First-principles data

intermetallic MgIrGa (space group Pnma, no. 62) by r²SCAN => calculated band gap 0.00 eV
Mn2Ga2Ge (space group C2/m) by r²SCAN => calculated band gap 0.00 eV
Ga2Si2O7 (space group P21/c) by r²SCAN+rVV10 => calculated band gap 4.62 eV
hafnium diarsenide (space group P4/nmm, no. 129) by r²SCAN => calculated band gap 0.00 eV
tetragonal BiLaOS$_2$ by G0W0 with spin-orbit coupling => calculated band gap 0.84 eV [experimental value: band gap 1.1 eV (layered BiS2-type, ceramic, 300 K, ultraviolet photoemission)]
Pb$_4$Bi$_2$S$_7$ (lead bismuth sulfide) (space group R$\bar{3}$m, no. 166) by HSE => calculated band gap 1.01 eV
Cu$_2$InGaS$_4$ (copper indium gallium sulfide) (space group I$\bar{4}$2m, no. 121) by HSE => calculated band gap 1.45 eV
Li$_4$Ni$_2$Fe$_5$O$_{12}$ (lithium nickel iron oxide) (space group P2$_1$, no. 4) by r²SCANh => calculated band gap 2.16 eV
CaV3O5 (space group Cmcm) by r²SCAN => calculated band gap 0.16 eV
AgMg2GaTe4 (space group I-42m) by G0W0 with spin-orbit coupling => calculated band gap 2.37 eV
As$_4$CdGe$_2$Mg (space group I$\bar{4}$, no. 82) by DD-r²SCANH with spin-orbit coupling => calculated band gap 1.10 eV
Sc$_6$O$_5$ (scandium oxide) (space group C2/m, no. 12) by r²SCAN+rVV10 => calculated band gap 0.00 eV